Computed values

Task: estimate the DFT-r2SCAN result for La2PbHfO6 (space group P4/mmm).
Answer: ρ 8.227 g/cm3 and lattice parameter a 4.222 Å

Q: What does DFT-PBEsol give for HgPb$_{4}$Se$_{5}$ (space group I4/mmm)?
A: The ρ is 8.622 g/cm3, the mean distance to the closest neighbouring atom is 2.913 Å, the lattice parameter a is 4.284 Å, the unit-cell edge length c is 29.89 Å and the average Hg-site bond length (6 nearest neighbors) is 2.956 Å.

Q: What does DFT-PBEsol give for LiSbSe$_{2}$ (space group P3m1)?
A: The ρ is 4.239 g/cm3, the mean distance to the closest neighbouring atom is 2.640 Å, the lattice parameter a is 4.741 Å, the unit-cell edge length c is 5.768 Å and the average Li-site bond length (4 nearest neighbors) is 2.739 Å.

Q: What does DFT-PBEsol give for PbCa2F6 (space group P-3m1)?
A: The ρ is 5.085 g/cm3, the mean distance to the closest neighbouring atom is 2.351 Å, the lattice parameter a is 3.951 Å, the unit-cell edge length c is 9.695 Å and the average Pb-site bond length (8 nearest neighbors) is 2.512 Å.

Task: estimate the DFT-PBE result for As$_{2}$Au$_{2}$Sr (space group P4/nmm).
Answer: ρ 9.190 g/cm3, mean distance to the closest neighbouring atom 2.796 Å, lattice parameter a 4.609 Å, unit-cell edge length c 10.74 Å and mean radius of the first coordination shell around the gold site 2.686 Å

Task: estimate the DFT-PBEsol result for In (space group P6$_{3}$/mmc).
Answer: ρ 7.529 g/cm3, mean distance to the closest neighbouring atom 3.261 Å, lattice parameter a 3.261 Å, unit-cell edge length c 11.00 Å and average In-site bond length (12 nearest neighbors) 3.297 Å
In experiments on In (face-centred tetragonal, I4/mmm), the density is 7.31 g/cm³ (293 K).

Task: estimate the DFT-PBEsol result for SiGe2 (space group P3m1).
Answer: ρ 4.407 g/cm3, mean distance to the closest neighbouring atom 2.403 Å, lattice parameter a 3.949 Å, unit-cell edge length c 19.34 Å and average Si-site bond length (4 nearest neighbors) 2.397 Å

Q: What does DFT-PBEsol give for BiLaO$_{6}$ScY (space group Pm)?
A: The ρ is 6.351 g/cm3, the mean distance to the closest neighbouring atom is 2.134 Å, the lattice parameter a is 5.283 Å, the b is 3.571 Å, the unit-cell edge length c is 8.032 Å and the lattice angle β of the conventional cell is 94.56 degrees.

Task: estimate the DFT-PBE result for Cs$_{4}$F$_{12}$PtRu (space group P$\bar{3}$m1).
Answer: ρ 4.796 g/cm3, mean distance to the closest neighbouring atom 2.237 Å, lattice parameter a 6.340 Å, unit-cell edge length c 10.50 Å and average Ru-site bond length (6 nearest neighbors) 1.950 Å

Q: What does DFT-PBEsol give for ordered In$_{0.8}$Al$_{0.2}$Sb (space group Cm)?
A: The ρ is 5.429 g/cm3, the mean distance to the closest neighbouring atom is 2.762 Å, the lattice parameter a is 15.11 Å, the b is 4.565 Å, the unit-cell edge length c is 11.16 Å and the lattice angle β of the conventional cell is 119.5 degrees.

Q: What does PBE+D3(BJ) give for AlBP2 (space group Amm2)?
A: The ρ is 2.218 g/cm3, the mean distance to the closest neighbouring atom is 1.987 Å, the lattice parameter a is 6.789 Å, the b is 3.475 Å, the unit-cell edge length c is 18.99 Å and the mean radius of the first coordination shell around the phosphorus site is 1.980 Å.

Q: What does rVV10 give for trigonal IrTe$_{2}$?
A: The ρ is 9.547 g/cm3, the mean distance to the closest neighbouring atom is 2.709 Å, the lattice parameter a is 4.017 Å, the unit-cell edge length c is 5.568 Å and the average Ir-site bond length (6 nearest neighbors) is 2.709 Å.
Measurements on it find a density of 10.3 g/cm³ (X-ray density) and a = 3.94, c = 5.406 Å (single crystal, 300 K, single-crystal X-ray diffraction).